Simulation summary

Within r2SCAN+rVV10, Li2Cu2Nb5S10 (space group Cm) (no spin) is found to have a density of 4.68 g/cc, a cohesion energy of 5.25 eV atom⁻¹ and a DOS(EF) of 0.20 per eV per atom. Within r²SCAN, Pb4NiCs (space group I4/mcm, no. 140) is found to have a net magnetization of 0.00 μB per atom. Be3Ni2 (space group I4/mmm, no. 139) was studied in r²SCAN, where its atomic volume equals 8.5 Å³ per atom. Within DD-RSH-CAM with spin-orbit coupling, plumboselite (Pb3O5Se) is found to have a computed difference between the lowest direct and fundamental band gaps (E_dir − Eg) in DD-RSH-CAM of 0.00 eV. NaPS3 (space group P21) was studied in r²SCAN, where its density equals 2.08 g/cc, its formation energy with respect to competing phases equals 9 meV per atom and its cohesion energy equals 3.35 eV atom⁻¹. Measurements on CuBi2KS4 (Cmc21) find a volume of 24.71 Å³/atom (diffraction). Within r2SCAN+rVV10, CuBi2KS4 (space group Cmc21, no. 36) is found to have an atomic volume of 24.2 Å³ per atom. RbXeF5 (space group Cmc21, no. 36) was studied in r²SCAN, where its E_f equals -1.38 eV atom⁻¹. SrBe2F6 (space group P2) was studied in r2SCAN0, where its net magnetization equals 0.00 μB per atom. Within r²SCAN, AuKSe2 (space group P4/mbm, no. 127) is found to have a computed Eg^dir of 1.33 eV. Within r²SCAN, Sc2LiC (space group P-3m1, no. 164) is found to have an E_f of -0.35 eV atom⁻¹. SnCa2SrS4 (space group Cm, no. 8) was studied in HSE06, where its computed Eg^dir equals 1.08 eV. Measurements on Mo3ScLiO8 (P3m1) find a density of 5.51 g/cm³ (powder). Mo3ScLiO8 (space group P3m1, no. 156) was studied in r²SCAN, where its density equals 5.53 g/cc, its formation energy with respect to competing phases equals -28 meV per atom and its cohesion energy equals 5.98 eV atom⁻¹. IrRh3La2Si4 (space group Ibam, no. 72) was studied in PBEsol, where its net magnetization equals 0.00 μB per atom. Within r2SCAN+U, Co2Ag3F7 (space group C2, no. 5) is found to have a net magnetization of 0.00 μB per atom. KVF3 (space group P63/mmc) was studied in PBE, where its net magnetization equals 0.00 μB per atom. Within r2SCAN+rVV10, TaTlSI4 (space group C2, no. 5) is found to have an E_f of -0.68 eV atom⁻¹.